| Formula | Symmetry | System | Method | Remark | Result | measured |
|---|---|---|---|---|---|---|
| MgInGaO$_{4}$ | No. 74 | - | r2SCAN+D4 | - | calculated largest spacing between adjacent energy levels near the Fermi level 2.638 eV; calculated E$_{LUMO}$ − E$_{HOMO}$ 2.638 eV | - |
| LiBa$_{2}$GaS$_{4}$ | No. 11 | - | DD-PBE0 | - | calculated largest spacing between adjacent energy levels near the Fermi level 3.599 eV; calculated E$_{LUMO}$ − E$_{HOMO}$ 3.599 eV | band gap = 3.54 eV (diffuse reflectance) |
| LaBiO$_{3}$ | No. 148 | neutral V$_{Bi}$, 30-atom cell | GW (G₀W₀@r2SCAN) | doubtful | calculated largest spacing between adjacent energy levels near the Fermi level 1.856 eV | - |
| Mo2S2SeTe | - | I substituting for S (site 1 of 2) in a sheet, 1 in 12 | hybrid DFT (HSE06) | - | calculated largest spacing between adjacent energy levels near the Fermi level 1.497 eV; calculated E$_{LUMO}$ − E$_{HOMO}$ 0.000 eV | - |
| MnGa$_{2}$O$_{4}$ | No. 82 | Pb$_{Ga}$ (site 2 of 2), 1 in 10 | HISS | - | calculated largest spacing between adjacent energy levels near the Fermi level 1.912 eV; calculated E$_{LUMO}$ − E$_{HOMO}$ 1.583 eV; M$_{tot}$ per cell 24 μ_B; largest local magnetic moment (spin contribution) 4.297 μ_B | - |
| Hf$_{2}$TiSiC$_{4}$ | No. 156 | Ta$_{Ti}$, 1 in 4 | BLYP | - | calculated largest spacing between adjacent energy levels near the Fermi level 0.936 eV; calculated E$_{LUMO}$ − E$_{HOMO}$ 0.000 eV | - |
| trigonal Se | - | Al$_{Se}$, 11.1% Al | TASK | - | calculated largest spacing between adjacent energy levels near the Fermi level 0.335 eV; calculated E$_{LUMO}$ − E$_{HOMO}$ 0.000 eV | undoped Se (grey (trigonal), P3121): band gap = 1.8 eV |
| FrNbOBr$_{4}$ | No. 5 | neutral V$_{Fr}$, 35-atom cell | DFT (r2SCAN) | - | calculated largest spacing between adjacent energy levels near the Fermi level 1.623 eV; calculated E$_{LUMO}$ − E$_{HOMO}$ 0.403 eV | - |
| ordered Sc$_{0.125}$In$_{0.75}$Al$_{0.125}$N | No. 12 | neutral V$_{In}$ (site 2 of 3), 32-atom cell | DFT (r2SCAN) | - | calculated largest spacing between adjacent energy levels near the Fermi level 0.657 eV; calculated E$_{LUMO}$ − E$_{HOMO}$ 0.000 eV | - |
| SrSbO$_{2}$Cl | No. 63 | neutral V$_{Sb}$, 30-atom cell | DD-r2SCANH | - | calculated largest spacing between adjacent energy levels near the Fermi level 2.788 eV; calculated E$_{LUMO}$ − E$_{HOMO}$ 0.499 eV; M$_{tot}$ per cell 1 μ_B; largest local magnetic moment (spin contribution) 0.209 μ_B | - |
| alpha-PbO2-type GeO$_{2}$ | - | Pt$_{Ge}$, 1 in 16 | hybrid DFT (HSE06) | - | calculated largest spacing between adjacent energy levels near the Fermi level 3.579 eV; calculated E$_{LUMO}$ − E$_{HOMO}$ 3.579 eV | undoped GeO2 (rutile, P42/mnm): band gap = 4.68 eV |
| TlAlMo$_{2}$O$_{8}$ | No. 164 | neutral V$_{Mo}$, 36-atom cell | GW (G₀W₀@r2SCAN) | - | calculated largest spacing between adjacent energy levels near the Fermi level 2.930 eV; calculated E$_{LUMO}$ − E$_{HOMO}$ 2.930 eV | - |
| In$_{7}$PAs$_{6}$ | No. 1 | Sb$_{As}$ (site 2 of 6), 1 in 12 | r2SCANh | - | calculated largest spacing between adjacent energy levels near the Fermi level 0.580 eV; calculated E$_{LUMO}$ − E$_{HOMO}$ 0.580 eV | - |
| PbP$_{2}$O$_{6}$ | No. 14 | neutral V$_{P}$ (site 1 of 4), 72-atom cell | hybrid DFT (HSE06) | - | calculated largest spacing between adjacent energy levels near the Fermi level 2.912 eV; calculated E$_{LUMO}$ − E$_{HOMO}$ 2.912 eV; M$_{tot}$ per cell 1 μ_B; largest local magnetic moment (spin contribution) 0.399 μ_B | - |
| langasite-type La$_{3}$Ga$_{5}$SnO$_{14}$ | - | Al$_{Ga}$ (site 2 of 2), 1 in 10 | TPSSh | - | calculated largest spacing between adjacent energy levels near the Fermi level 4.648 eV; calculated E$_{LUMO}$ − E$_{HOMO}$ 4.648 eV | undoped La3Ga5SnO14 (langasite family, P321): band gap = 4.6 eV |
| ordered In$_{0.75}$Ga$_{0.25}$Se | No. 1 | neutral In$_{Ga}$ (site 1 of 2), 32-atom cell | r2SCAN+D4 | - | calculated largest spacing between adjacent energy levels near the Fermi level 0.938 eV; calculated E$_{LUMO}$ − E$_{HOMO}$ 0.938 eV | - |
| CsHg$_{2}$GaTe$_{4}$ | No. 23 | - | r2SCAN-L | - | calculated largest spacing between adjacent energy levels near the Fermi level 1.461 eV; calculated E$_{LUMO}$ − E$_{HOMO}$ 1.461 eV | - |
| ordered ZnS$_{0.5}$Te$_{0.5}$ | No. 156 | - | hybrid DFT (HSE06) | - | calculated largest spacing between adjacent energy levels near the Fermi level 1.258 eV; calculated E$_{LUMO}$ − E$_{HOMO}$ 1.258 eV | ZnS0.5Te0.5 (alloy): band gap = 2.36 eV |
| ordered ZnS$_{0.25}$Se$_{0.5}$Te$_{0.25}$ | No. 38 | - | TPSSh | - | calculated largest spacing between adjacent energy levels near the Fermi level 1.417 eV; calculated E$_{LUMO}$ − E$_{HOMO}$ 1.417 eV | - |
| beta-Sr$_{2}$SiO$_{4}$ | No. 14 | Pd$_{Si}$, 1 in 4 | DFT (r2SCAN) | doubtful | calculated largest spacing between adjacent energy levels near the Fermi level 1.636 eV | - |
| monoclinic ZnWO$_{4}$ | - | - | r2SCAN+rVV10 | - | calculated largest spacing between adjacent energy levels near the Fermi level 3.271 eV; calculated E$_{LUMO}$ − E$_{HOMO}$ 3.271 eV | - |
| ordered Zr$_{0.5}$Ti$_{0.5}$PtSi | No. 115 | Ga$_{Si}$ (site 2 of 2), 1 in 8 | DFT (r2SCAN) | doubtful: the moment doesn't fit the electron count, so bands are partly filled on this k-mesh | calculated largest spacing between adjacent energy levels near the Fermi level 1.066 eV; calculated E$_{LUMO}$ − E$_{HOMO}$ 0.000 eV | - |
| Ru$_{7}$SSi$_{8}$ | No. 1 | far pair | hybrid DFT (HSE06) | - | calculated largest spacing between adjacent energy levels near the Fermi level 0.214 eV; calculated E$_{LUMO}$ − E$_{HOMO}$ 0.000 eV | - |
| Ga$_{3}$Al$_{3}$P$_{4}$As$_{2}$ | No. 156 | - | hybrid DFT (HSE06) | - | calculated largest spacing between adjacent energy levels near the Fermi level 2.113 eV; calculated E$_{LUMO}$ − E$_{HOMO}$ 2.113 eV | - |